Simulation summary

Task: estimate the MACE-MPA-0 (machine-learned potential) result for In4SnO8 in C2/m.
Answer: ΔH$_{f}$ -1.7 eV per atom

Task: estimate the PBEsol result for O1 Se2 Zn3 in Cmc2$_{1}$, #36.
Answer: ΔH$_{f}$ -0.9 eV per atom

Q: What does HSE06 give for C1 Ge13 in I-4m2, #119 (remark: doubtful: it includes the strain energy of another functional's geometry)?
A: The ΔH$_{f}$ is 0.2 eV per atom.

Task: estimate the HSE06 result for the Ti-Mo-Ni-Zn compound TiMoNi$_{2}$Zn$_{2}$ in P-3m1, #164.
Answer: ΔH$_{f}$ -0.2 eV per atom

Q: What does r²SCAN+D3(BJ)-ATM give for Al2 Ca2 Cd1 Ga2 Zn3 in C2, #5 (remark: doubtful: it includes the strain energy of another functional's geometry)?
A: The ΔH$_{f}$ is -0.3 eV per atom.

Q: What does HSE06 give for the V-Ru compound V$_{2}$Ru in P4/mmm, #123?
A: The ΔH$_{f}$ is -0.4 eV per atom.

Task: estimate the PBEsol result for the Ca-Tl-Al compound Ca$_{2}$Tl$_{3}$Al in Cm, #8.
Answer: ΔH$_{f}$ -0.3 eV per atom

Task: estimate the PBEsol result for Ru$_{4}$Al$_{3}$Ge (ruthenium aluminum germanide) in P4/mmm, #123.
Answer: ΔH$_{f}$ -0.6 eV per atom

Q: What does mBEEF give for HfZr$_{3}$Sn$_{2}$N$_{2}$ (hafnium zirconium tin nitride) in P3m1, #156?
A: The ΔH$_{f}$ is -1.2 eV per atom.

Q: What does LDA give for YVO4 in I41/amd (remark: doubtful: it includes the strain energy of another functional's geometry)?
A: The ΔH$_{f}$ is -3.4 eV per atom.

Task: estimate the r²SCAN result for Co2NiSi6 in P-3m1.
Answer: ΔH$_{f}$ -0.4 eV per atom

Task: estimate the WC result for C2 Hf3 N2 Nb1 in P4mm, #99.
Answer: ΔH$_{f}$ -1.3 eV per atom

Q: What does LDA give for RbKTl$_{2}$Br$_{4}$ (rubidium potassium thallium bromide) in P2/m, #10?
A: The ΔH$_{f}$ is -1.5 eV per atom.

Task: estimate the PET-OMat-S (machine-learned potential) result for Al1 Au1 In2 P2 Sb2 in P1, #1.
Answer: ΔH$_{f}$ -0.1 eV per atom

Task: estimate the PBEsol result for LiMnO$_{2}$ (lithium manganese oxide) in P2/c, #13.
Answer: ΔH$_{f}$ -1.9 eV per atom
In experiments on LiMnO2 (Pmmn), the formation enthalpy is -839.4 kJ/mol (powder, 300 K).

Task: estimate the LDA result for the Al-Ni-In compound AlNi$_{2}$In in P6$_{3}$/mmc, #194 (remark: doubtful: it includes the strain energy of another functional's geometry).
Answer: ΔH$_{f}$ -0.4 eV per atom

Task: estimate the PBEsol result for K2PBr5 in C2.
Answer: ΔH$_{f}$ -1.1 eV per atom

Task: estimate the r²SCAN+D3(BJ)-ATM result for As1 Be4 Na4 P3 in I4mm, #107.
Answer: ΔH$_{f}$ -0.6 eV per atom

Q: What does LDA give for Ba6 S3 Se5 Zr1 in Fmm2, #42 (remark: doubtful: it includes the strain energy of another functional's geometry)?
A: The ΔH$_{f}$ is -2.0 eV per atom.

Q: What does RPA@r²SCAN give for TiW2 in P-3m1?
A: The ΔH$_{f}$ is 0.0 eV per atom.

Task: estimate the r²SCAN+D3(BJ)-ATM result for Ga2 Li2 S1 Te3 in C2, #5.
Answer: ΔH$_{f}$ -0.8 eV per atom

Task: estimate the BLYP+D3 result for Br2 Cs2 O1 Rb2 in I4/mmm, #139.
Answer: ΔH$_{f}$ -2.0 eV per atom

Task: estimate the AM05 result for the In-Sn-Pb compound In$_{4}$Sn$_{3}$Pb in C222, #21.
Answer: ΔH$_{f}$ 0.0 eV per atom

Q: What does HSE06 give for MnFe$_{5}$P (manganese iron phosphide) in P4/mmm, #123 (remark: doubtful: the cell isn't fully relaxed)?
A: The ΔH$_{f}$ is 0.0 eV per atom.

Task: estimate the LDA result for Ca2 Mg1 N1 P1 in P4/mmm, #123.
Answer: ΔH$_{f}$ -1.3 eV per atom

Task: estimate the r²SCAN result for BaSr2CaTe4 in P2/m.
Answer: ΔH$_{f}$ -2.0 eV per atom

Q: What does PBEsol give for the Cu-Ga compound Cu$_{8}$Ga in I4/mmm, #139?
A: The ΔH$_{f}$ is -0.1 eV per atom.

Task: estimate the MACE-MPA-0 (machine-learned potential) result for Rb2BiIO6 in Fm-3m.
Answer: ΔH$_{f}$ -1.2 eV per atom

Q: What does PBEsol give for Y$_{4}$Zr$_{3}$TaAs$_{4}$ (yttrium zirconium tantalum arsenide) in C2/m, #12?
A: The ΔH$_{f}$ is -1.0 eV per atom.

Task: estimate the r²SCAN result for C1 Mo1 N5 Ti5 in P3m1, #156.
Answer: ΔH$_{f}$ -1.5 eV per atom

Q: What does PBEsol give for BaCuGaSi$_{2}$ (barium copper gallium silicide) in I-4m2, #119?
A: The ΔH$_{f}$ is -0.3 eV per atom.

Task: estimate the HSE06 result for Cd1 Cu1 O1 S1 in P4/nmm, #129 (remark: doubtful: it relaxed to a cell whose proportions differ from the given one's by over 8%).
Answer: ΔH$_{f}$ -0.4 eV per atom